Simulation summary

[r2SCAN meta-GGA] HfO2 in Pca21: volume = 11 Å³ per atom [measured: HfO2 (P21/c): volume 11.53 Å³/atom (diffraction)]
[DFT (PBEsol)] GaAl4P4As in R3m, no. 160: volume = 21 Å³ per atom
[HISS+SOC] NiAs-type PtBi in P63/mmc: volume = 22 Å³ per atom [measured: volume 22.13 Å³/atom (diffraction)]
[MACE-MPA-0+D3(BJ) (machine-learned potential)] C3H5AuClN in P2_1/m, no. 11, at 8 GPa: volume = 10 Å³ per atom
[r2SCAN meta-GGA] In2SnAs in P6_3/mmc, no. 194: volume = 26 Å³ per atom
[DFT (PBEsol)] Ti7Mo6 in R-3m, no. 166, +0.75% biaxial strain in the (0001) plane: volume = 16 Å³ per atom
[MS2] Zr2Co2Li in Immm, no. 71, -1% uniaxial strain along [010]: volume = 15 Å³ per atom
[r2SCAN meta-GGA] Zr2CuAl in P4/mmm: volume = 18 Å³ per atom
[r2SCAN meta-GGA] potassium tantalate (KTaO3) in R-3, no. 148: volume = 15 Å³ per atom [measured: KTaO3 (Pm-3m): volume 12.69 Å³/atom (298 K, diffraction)]
[HSE12s] Ta3Au in Cmmm, at 8 GPa: volume = 17 Å³ per atom [measured: Ta3Au (Pm-3n) at ambient pressure: volume 17.78 Å³/atom (diffraction)]
[r2SCAN meta-GGA] In2Al5P6As in R3m, no. 160, +1.5% biaxial strain in the (11-20) plane: volume = 23 Å³ per atom
[PET-OMAD-S (machine-learned potential)] NiAs-type titanium monotelluride, at 3 GPa: volume = 20 Å³ per atom [measured: TiTe (P63/mmc) at ambient pressure: volume 20.34 Å³/atom (diffraction)]
[GAM] YMnNiGe2 in I-4m2, no. 119 (remark: doubtful): volume = 17 Å³ per atom
[r2SCAN-L] nickel monoaluminide (NiAl) in P2_13, no. 198: volume = 12 Å³ per atom [measured: NiAl (Pm-3m): volume 11.96 Å³/atom (diffraction)]
[MACE-MPA-0 (machine-learned potential)] CrCo3Te4 in P-43m: volume = 22 Å³ per atom
[WC] AgF2H in R-3m, no. 166: volume = 14 Å³ per atom
[DFT (PBEsol)] Mg2ZnHgSe4 in Cm, no. 8, +2% uniaxial strain along [100]: volume = 26 Å³ per atom
[r2SCAN+D3(BJ)] C6H2Ga2Cl2O4 in P-1, +1.6% uniaxial strain along [100]: volume = 13 Å³ per atom
[DFT (PBEsol)] Au3AgBi2In2 in Pmm2, no. 25: volume = 22 Å³ per atom
[r2SCAN meta-GGA] PtPd7 in Cmmm, no. 65, +3% uniaxial strain along [001]: volume = 15 Å³ per atom
[PET-OMAD-S (machine-learned potential)] Ga7P6Sb in Cm, no. 8: volume = 21 Å³ per atom
[DFT (PBEsol)] ZrTiSn2Se2 in P4mm, no. 99: volume = 20 Å³ per atom
[DFT (PBEsol)] RuPt2NiAl4 in Cmmm, no. 65, -1% biaxial strain in the (010) plane: volume = 13 Å³ per atom
[r2SCAN meta-GGA] InAl5As3P3 in P3m1, no. 156, -1.5% uniaxial strain along [11-20]: volume = 22 Å³ per atom
[PET-MAD-S 1.6 (machine-learned potential)] vacancy-ordered double perovskite cesium hexachloroplatinate, +0.8% uniaxial strain along [110]: volume = 31 Å³ per atom [measured: unstrained Cs2PtCl6 (Fm-3m): volume 29.35 Å³/atom (diffraction)]
[DFT (PBEsol)] V2Pt3 in Immm, no. 71, +1.5% biaxial strain in the (100) plane: volume = 14 Å³ per atom
[DFT (PBEsol)] Co3RuAl2 in Cm, no. 8: volume = 12 Å³ per atom
[HSE06 hybrid DFT] K2Ga2As3 in P2_1/c, no. 14: volume = 26 Å³ per atom [measured: volume 25.95 Å³/atom (diffraction)]
[MS1] Zr3C in P6_322, no. 182: volume = 19 Å³ per atom
[EAM (force field)] FeNi9Cu2 in P4/mmm, no. 123, +1.2% uniaxial strain along [001]: volume = 11 Å³ per atom
[DFT (PBEsol)] CsCdBiBr6 in P312, no. 149: volume = 41 Å³ per atom
[DFT (PBEsol)] AgNi6Au in P4/mmm: volume = 12 Å³ per atom